B31 RhGe
functional: RPBE
atomic volume: 15.8 Å3/atom
experiment: volume 15.01 Å³/atom (diffraction)